1. Ca₂ScMoO₆ (C2/m, monoclinic): HSE06 calculated bandgap 1.52 eV
2. TcBe₂₂ (Fd3̄m, cubic): r2SCAN calculated bandgap 0.00 eV; vs expt.: band gap = 0 eV (cubic, a metal, no gap)
3. RhPtAu₂Bi₆ (P2₁/c, monoclinic): r2SCAN+rVV10 calculated bandgap 0.00 eV
4. rhombohedral BaTiO₃: HSE06 calculated bandgap 3.96 eV; vs expt.: BaTiO3 (P4mm): band gap = 3.1 eV (powder, diffuse reflectance)